DFT results

| formula | space group | case | theory | remark | result | observed |
|---|---|---|---|---|---|---|
| NiCdO4 | Imma | - | PBEsol | - | lattice constant a 5.187 Å; lattice constant b 7.122 Å; lattice constant c 9.525 Å; density 4.438 g/cm³; mean distance to the nearest neighbour 1.740 Å; shortest distance from Ni to its first shell of neighbours 1.838 Å | - |
| Mo2MnB2 | P4/mbm, tetragonal | - | PBE | - | lattice constant a 5.816 Å; lattice constant c 3.136 Å | - |
| Ge2Si | P3m1, trigonal | - | PBE | - | lattice constant a 4.006 Å; lattice constant c 19.58 Å; density 4.231 g/cm³; mean distance to the nearest neighbour 2.431 Å; shortest distance from Si to another atom 2.361 Å | - |
| Na4TiP2O9 | Cmme, orthorhombic | +2% uniaxial strain along [001] | PBEsol | - | lattice constant a 6.992 Å; lattice constant b 15.47 Å; lattice constant c 7.759 Å; density 2.736 g/cm³; mean distance to the nearest neighbour 1.779 Å; shortest distance from P to its first shell of neighbours 1.526 Å | - |
| HgCrO2 | Pnma, orthorhombic | - | PBE+U | - | lattice constant a 11.34 Å; lattice constant b 2.988 Å; lattice constant c 6.820 Å | - |
| GeSi2 | Imm2, orthorhombic | - | PBEsol | - | lattice constant a 3.907 Å; lattice constant b 11.70 Å; lattice constant c 5.511 Å; density 3.397 g/cm³; mean distance to the nearest neighbour 2.371 Å; shortest distance from Si to its first shell of neighbours 2.353 Å | - |
| CsPbSnI5 | Fmmm, orthorhombic | +0.5% uniaxial strain along [010] | PBE | - | lattice constant a 12.94 Å; lattice constant b 13.02 Å; lattice constant c 16.98 Å; density 5.081 g/cm³; mean distance to the nearest neighbour 3.223 Å; shortest distance from Cs to its first shell of neighbours 4.043 Å | - |
| GeSi2N4 | P21/m | -1.5% biaxial strain in the (001) plane | PBEsol | - | lattice constant a 7.626 Å; lattice constant b 2.920 Å; lattice constant c 7.813 Å; density 4.035 g/cm³; mean distance to the nearest neighbour 1.741 Å; shortest distance from Ge to its first shell of neighbours 1.808 Å | - |
| CdSSe4 | Pmn21, orthorhombic | -1.6% uniaxial strain along [100] | r2SCAN+D3(BJ) | - | lattice constant a 7.512 Å; lattice constant b 7.164 Å; lattice constant c 7.048 Å; density 4.031 g/cm³; mean distance to the nearest neighbour 2.348 Å; shortest distance from Se to its first shell of neighbours 2.135 Å | - |
| InGaSeTe | Ima2, orthorhombic | -3.6% biaxial strain in the (001) plane | r2SCAN | - | lattice constant a 6.695 Å; lattice constant b 7.704 Å; lattice constant c 8.802 Å; density 5.722 g/cm³; mean distance to the nearest neighbour 2.786 Å; shortest distance from Te to its first shell of neighbours 2.812 Å | - |
| MnNi3C3 | Pnma, orthorhombic | - | PBE | - | lattice constant a 15.00 Å; lattice constant b 2.542 Å; lattice constant c 7.017 Å | - |
| In7P3Sb4 | Imm2, orthorhombic | +0.5% uniaxial strain along [100] | PBE | - | lattice constant a 4.513 Å; lattice constant b 4.489 Å; lattice constant c 44.20 Å; density 5.131 g/cm³; mean distance to the nearest neighbour 2.725 Å; shortest distance from In to its first shell of neighbours 2.639 Å | - |
| AsF5 (arsenic pentafluoride) | I4/m, tetragonal | +0.8% biaxial strain in the (001) plane | PBE+D3(BJ) | doubtful | lattice constant a 6.586 Å | - |
| ZrTiSi2 | P21/m, monoclinic | +0.5% biaxial strain in the (100) plane | PBE | - | lattice constant a 5.169 Å; lattice constant b 3.742 Å; lattice constant c 6.845 Å; density 4.899 g/cm³; mean distance to the nearest neighbour 2.555 Å; shortest distance from Ti to its first shell of neighbours 2.622 Å | - |
| Hf3ZrNb2N6 | P3m1 | - | PBE | - | lattice constant a 3.196 Å; lattice constant c 15.57 Å; density 10.81 g/cm³; mean distance to the nearest neighbour 2.238 Å; shortest distance from Hf to its first shell of neighbours 2.217 Å; longest distance from Hf to its first shell of neighbours 2.284 Å | - |
| cubic perovskite CaMoO3 | - | at 6 GPa | PBE | - | lattice constant a 3.917 Å; density 5.083 g/cm³; mean distance to the nearest neighbour 2.121 Å; shortest distance from Mo to its first shell of neighbours 1.959 Å; longest distance from Mo to its first shell of neighbours 1.959 Å; change in volume -2.947 % | CaMoO3 (perovskite type, Pnma) at ambient pressure: density 5.171 g/cm³ (X-ray cell volume) |
| RuCo2NiSi8 | R3m | -1.5% uniaxial strain along [11-20] | r2SCAN | - | lattice constant a 3.787 Å; lattice constant c 38.45 Å; density 5.305 g/cm³; mean distance to the nearest neighbour 2.291 Å; shortest distance from Si to its first shell of neighbours 2.231 Å; longest distance from Si to its first shell of neighbours 2.771 Å | - |
| PrNi9Si2 | I41/amd, tetragonal | - | PBE | - | lattice constant a 9.820 Å; lattice constant c 6.211 Å | - |
| Zr3CN2 | P-3m1 | +1.5% biaxial strain in the (11-20) plane | PBEsol | - | lattice constant a 3.282 Å; lattice constant c 8.055 Å; density 7.018 g/cm³; mean distance to the nearest neighbour 2.289 Å; shortest distance from N to its first shell of neighbours 2.279 Å; longest distance from N to its first shell of neighbours 2.370 Å | - |
| WMn | Cmmm | - | PBEsol | - | lattice constant a 3.099 Å; lattice constant b 4.281 Å; lattice constant c 4.053 Å; density 14.75 g/cm³; mean distance to the nearest neighbour 2.551 Å; shortest distance from W to another atom 2.551 Å | - |
| FeNi5O6 | C2/m, monoclinic | -1% biaxial strain in the (001) plane | PBE | not the ground state | lattice constant a 15.42 Å; lattice constant b 2.967 Å; lattice constant c 5.241 Å; density 6.498 g/cm³; mean distance to the nearest neighbour 2.090 Å; shortest distance from Fe to its first shell of neighbours 2.071 Å | - |
| Ni6MnO8 | R-3m, rhombohedral | - | PBE | - | lattice constant a 5.923 Å; lattice constant c 14.34 Å; density 6.117 g/cm³; mean distance to the nearest neighbour 2.008 Å; shortest distance from Ni to its first shell of neighbours 2.083 Å; longest distance from Ni to its first shell of neighbours 2.095 Å | - |
| RbMnPtF5 | Imma, orthorhombic | - | PBE+U | - | lattice constant a 6.605 Å; lattice constant b 7.703 Å; lattice constant c 10.82 Å | - |
| pre-perovskite lead titanate | - | - | PBEsol | - | lattice constant a 12.39 Å; lattice constant c 3.772 Å; density 6.954 g/cm³; mean distance to the nearest neighbour 1.916 Å; shortest distance from Pb to its first shell of neighbours 2.239 Å; longest distance from Pb to its first shell of neighbours 2.560 Å | a = 12.385, c = 3.82 Å (293 K, synchrotron powder diffraction); PbTiO3 (P4mm): density 7.9 g/cm³ (single crystal) |